Compound, Symmetry, Case, Functional, Remark, Average volume per atom [Å³ per atom], experiment
GdScSi4, I-4m2, -, PBEsol, -, 17.9, -
Bi1 Cl6 Na1 Rb2, P4/mmm, +2% equibiaxial strain in (001), PET-OMAD-S+D3(BJ) (machine-learned potential), -, 31.8, -
Nb1 O6 Ru1 Sr2, P4/mmm, at 3 gigapascals, PBEsol, -, 12.2, -
tellurium, C2/m, -, PBE, -, 33.2, Te (P3121): volume = 33.99 Å³/atom (diffraction)
MnP-type iron(III) phosphide, Pnma, -1% equibiaxial strain in (001), PET-OMat-S (machine-learned potential), not the ground state, 11.2, unstrained FeP (Pnma): volume = 11.80 Å³/atom (diffraction)
germanium carbide, P3m1, -1.5% equibiaxial strain in (0001), SevenNet-l3i5+D3(BJ) (machine-learned potential), -, 11.6, -
Nb2 O9 Sn1 Sr3, P4/mmm, -, PBE, -, 13.6, -
GaAlP2, P-4m2, -, GFN1-xTB (tight binding), -, 21.9, -